Calculated properties

RS-DDH run on MgTa2O6 (magnesium ditantalate) (P42/mnm), (001) biaxial strain, ε_∥ = +3%, ε_⊥ = 0 finished: calculated minimum vertical band gap = 4.721 eV; vs experiment: unstrained MgTa2O6 (P42/mnm): band gap = 4.28 eV (absorption edge in optical transmission)